Formula, Symmetry, Case, experiment, Functional, Remark, Result
amorphous Al2O3 with 7.2 OH per nm², -, "reaction [C6H13S]* + MoCl5 → Cl* + [C6H13S]MoCl4 at a full inhibitor layer of hexanethiol (bound by HexSH + OH* → C6H13S* + H2O; 4.5 per nm²), less one molecule per cell,, 1.11 nm² cell", -, rev-vdW-DF2//r2SCAN+rVV10, not checked against measurements; one patch of a glass that a learned potential made; the separated products may be too high; the slab has a lower form, reaction energy (from the separated reactants to the separated products) -0.13 eV
β-Si₃N₄(0001) surface with 6.0 NH₂ and 6.0 NH groups per nm², -, "etch step (*N)2(*NH)Si(NH2) + HF(g) + NH3(g) → (*N)(*NH)SiF(NH2) + *NH + NH3(g) (HF breaking the Si-N back bond (to *N), with NH3 as the proton's relay), A = 1.50 nm² per surface cell", -, HSE06-D3(BJ)//r2SCAN+rVV10, r2SCAN+rVV10 missed its lab check on barriers; a better way to the gas may need less, "overall barrier (largest rise from any state to a later one, desorption included) 1.88 eV"
low-cristobalite SiO₂(101) carrying 4.9 single silanol (≡Si–OH) sites per nm², -, "etch step (*CH2)(*O)2SiF + HF(g) + H2O(g) → (*CH2)(*O)SiF2 + *OH + H2O(g) (HF breaking the Si-O back bond, with H2O as the proton's relay; CH2 in place of one of the site's O neighbours), 1.63 nm² slab model", -, transition-state theory on rev-vdW-DF2//r2SCAN+rVV10, r2SCAN+rVV10 missed its lab check on barriers; the products lie above the transition state, "log10 of the rate constant of crossing the barrier in s⁻¹ (from the adsorbed state, 25 °C) -11.7; log10 of the rate constant of crossing the barrier in s⁻¹ (from the adsorbed state, 250 °C) -2.1; log10 of the rate constant of crossing the barrier in s⁻¹ (from the adsorbed state, 600 °C) 3.0"
"TiN (100), bare", -, "bis(ethylcyclopentadienyl)ruthenium adsorbed on a full inhibitor layer of 1,2,4-triazole (bound by triazole → C2H2N3* + ½ H2; 5.6 per nm²), slab cell with a surface area of 1.78 nm²", -, transition-state theory on r2SCAN+rVV10, not checked against measurements; with estimated vibrations, Arrhenius activation energy of molecular desorption (250 °C) 0.89 eV; log10 of the prefactor of molecular desorption in s⁻¹ (250 °C) 18.2; log10 of the rate constant of molecular desorption in s⁻¹ (150 °C) 7.6; log10 of the rate constant of molecular desorption in s⁻¹ (250 °C) 9.7; log10 of the rate constant of molecular desorption in s⁻¹ (350 °C) 11.0
amorphous SiO_x (x = 1.5) in a supercell of composition Si₄₄O₆₆, -, "reaction Si-O + HF → Si-F + H-O of one molecule with one Si-O bond, final state, one representative site with initial d(Si–O) = 1.64 Å and ∠Si–O–Si = 124°, attacked Si neighbors 4 O, leaving O neighbors 2 Si", -, r2SCAN+rVV10, the glass is a bond-switching model, Bader charge of the attacked Si 3.26 e; Bader charge of the leaving O -1.45 e; Bader charge of the molecule's F -0.88 e; Bader charge of the transferred H 0.65 e
Cu(111) (clean surface), -, "adsorbed atomic Br, adsorbate coverage of 1.14 per nm²", -, r2SCAN on r2SCAN+rVV10 geometries, -, work function with the adsorbate 4.89 eV
"wurtzite AlN:Mg,Zr (12.5 cation% Mg, 12.5 cation% Zr, substituted only in every second basal plane)", -, "no applied stress or strain, Al₃₆Mg₆Zr₆N₄₈ cell, mono-domain", -, r2SCAN+rVV10, this method missed its lab check, "piezoelectric constant d33 9.1 pm/V; piezoelectric constant d31 -3.6 pm/V; piezoelectric constant d15 -4.0 pm/V; piezoelectric constant d33,f of a clamped film (along c) 6.18 pm/V"
silicon, -, "defect pair of a Ge substitutional and interstitial Si, charge -1, spin 1/2, about Cs symmetry, nucleus: Si with 4 Si at 2.35 to 2.37 Å, 5.24 Å from the atom with the most spin, mean of 2 alike", -, r2SCAN on HSE06 geometries, probably depends on the cell's size; sensitive to the k-mesh, net spin on the atom (in its Voronoi cell) 0.018 electrons
layer of hydrogen atoms adsorbed on the silicon-terminated (021) face of ZrSi₂ (indexed with c < a < b), -, lateral cell area: 0.92 nm², -, RPBE//rev-vdW-DF2, not checked against measurements; at best metastable in rev-vdW-DF2, "mean formation energy per adsorbate (21.8 per nm², against H2(g)) 0.04 eV"
IGZO, P2/m, "substitutional Rh impurity at the Ga site, no cation disorder, net spin moment per supercell 0 μB in charge state +2 and 1 μB in charge state +1", -, HISS, such values missed their lab check, "relaxation energy (charge +2, from the geometry of charge +1) 1.18 eV; Huang Rhys factor (charge +2, from the geometry of charge +1) 31; effective phonon energy (charge +2, along the +2/+1 configuration coordinate) 34 meV; relaxation energy (charge +1, from the geometry of charge +2) 1.37 eV; Huang Rhys factor (charge +1, from the geometry of charge +2) 34; effective phonon energy (charge +1, along the +2/+1 configuration coordinate) 37 meV"
two-atom system of uncharged Kr and Au in free space, -, "energies in the center-of-mass system, collision at zero impact parameter, lowest state found", -, scalar-relativistic LDA, not checked against measurements, distance of closest approach (at 1000 eV) 0.705 Å; distance of closest approach (at 3000 eV) 0.516 Å
Ag, Fm-3m, Ar on Ag's site, -, RPBE + defect scattering theory, -, residual resistivity in the dilute limit 5.02 μΩ cm per at.%
Mg-doped rutile TiO₂ with 1 Mg replacing Ti and 1 O vacancy per 8 formula units, -, "fully strained single-domain (110) epilayer on IrO₂, lowest-energy configuration sampled, SG P1, axes as in ideal rutile, a ≤ b, at 0 K and constant strain", -, DFT-LDA, "the same calculation in r2SCAN+rVV10 missed its lab check; functionals disagree on whether it's polar; for one orientation of the dopants; the cell is polar, so this may be a frozen ferroelectric's response; r2SCAN+rVV10 missed a lab check of how strain shifts anatase's soft mode; undoped rutile TiO2 comes out much too soft", "polarization induced by 1 MV/cm (normal to the film, in the softer sense) 5.47 μC/cm²; energy density stored at 1 MV/cm (normal to the film, in the softer sense) 2.72 J/cm³"
electron-impact dissociative attachment of CH₂FCHF gas forming C₂H₃F and F⁻, -, "parent molecule: 1,2-difluoroethyl radical", -, ωB97M-V//ωB97X-D3(BJ), not checked against measurements, thermochemical threshold energy at 0 K -1.36 eV
LaAuAl₃, I4mm, -, a = 4.366 Å (295 K), r2SCAN meta-GGA, -, lattice constant a 4.372 Å; lattice constant c 10.910 Å
the gas-phase reaction Sr(NMe2)2 → Sr(NMe2) + NMe2, -, -, -, a collision-limit estimate on ωB97M(2)//PBE0-D3(BJ), not checked against measurements, log10 of an upper bound on the high-pressure rate constant in s⁻¹ (200 °C) -7.5; log10 of an upper bound on the high-pressure rate constant in s⁻¹ (300 °C) -2.9; log10 of an upper bound on the high-pressure rate constant in s⁻¹ (400 °C) 0.3
H₂O* + I* → HI* + OH* on Si-terminated NiSi₂(111), -, -, -, harmonic transition-state theory on optB88-vdW//rev-vdW-DF2, the same calculation in rev-vdW-DF2 missed its lab check on barriers; a lower minimum lies just before the saddle; no saddle was found on the path, "log10 of the forward rate constant in s⁻¹ (200 °C, per site at unit coverages) 12.5; log10 of the forward rate constant in s⁻¹ (300 °C, per site at unit coverages) 12.6; log10 of the forward rate constant in s⁻¹ (400 °C, per site at unit coverages) 12.7"
Hf–O bond cleavage in Hf(OH)₃-OHf(OH)₃ (a cluster model of HfO₂) by HCl in aqueous solution, -, "1 M pre-complexed etchant, +3 explicit H2O, new metal-ligand bond forms first", -, B3LYP-D4/C-PCM, "this method missed its lab check; the metal has fewer neighbors than in many solids, so may react far more easily than its film; the metal may hold too few waters; ωB97M-V's barriers on metals are below measured ones; forms with a further bridge, which can be much lower, were left out", Gibbs energy rise at 25 °C (between the two points that set ωB97M-V's barrier) 47.4 kJ/mol
cyclo[C(CH2)CHCHCHCHCH] adsorbed on Mo(110) precovered with 9.1 O per nm², -, 1.75 nm² cell, -, rev-vdW-DF2, this method missed its lab check on clean surfaces; the clean surface's cell may differ in width, change in adsorption energy from the clean surface (positive if weaker) 1.33 eV
β-gallium(III) oxide, -, "substitutional Li impurity at the Ga site, at the Ga site with 4 O neighbors (average distance 1.84 Å), spin moment 2 μB in the 0 charge state and 1 μB in the -1 charge state", -, r2SCAN meta-GGA, such values missed their lab check, "effective phonon energy (charge 0, along the 0/-1 configuration coordinate) 26 meV; relaxation energy (charge -1, from the geometry of charge 0) 0.83 eV; Huang Rhys factor (charge -1, from the geometry of charge 0) 23; effective phonon energy (charge -1, along the 0/-1 configuration coordinate) 28 meV"
HF adsorbate on a clean GaSb(110) substrate, -, "coverage 0.63 × 10¹⁴ cm⁻², molecular state", -, ωB97M-V//r2SCAN+rVV10, the same calculation in r2SCAN+rVV10 missed its lab check, adsorption energy (negative if bound) -0.43 eV
amorphous In-Ga-O with In:Ga = 3:1, -, "In atom (bonded to 5 O; to 6 O without the defect; 3.02 Å from the defect) at an O vacancy (charge 0; the missing O was bonded to 4 In; nearest metals In at 1.9 Å, In at 2.1 Å, In at 2.3 Å, In at 3.0 Å and Ga at 3.2 Å)", -, HSE06 on r2SCAN geometries, "such values missed their lab check, which had only other elements; a learned potential made the glass; it may ionize in a larger cell", quadrupole coupling C_Q of ¹¹⁵In -325 MHz
4H-silicon carbide, P6₃mc, "defect pair of a H interstitial defect and an O interstitial defect, 4H polytype, charge 0, spin 1/2, about C1 symmetry, nucleus: O with 1 C at 1.41 Å and 2 Si at 1.73 to 1.87 Å, part of the defect, 1.87 Å from the atom with the most spin", -, DD-PBE0 on HSE06 geometries, this charge is never the stable one, isotropic ¹⁷O hyperfine coupling a -62.7 MHz; axial ¹⁷O hyperfine coupling b (A∥ = a + 2b) -0.34 MHz; quadrupole coupling eQVzz/h of ¹⁷O 9.54 MHz; net spin on the atom (in its Voronoi cell) 0.012 electrons
the aqueous cleavage of the Si-Si bond of Si(SiH3)2(OH)-SiH3 (a cluster model of silicon) by NH2O⁻, -, "3 further explicit waters, etchant at 1 mol/L, associative path", -, r2SCAN-D4/SMD//B3LYP-D4, this method missed its lab check; the change with temperature is unreliable, "log10 of the Eyring rate per bond in s⁻¹ (80 °C, 1 mol/L of etchant) 5.2"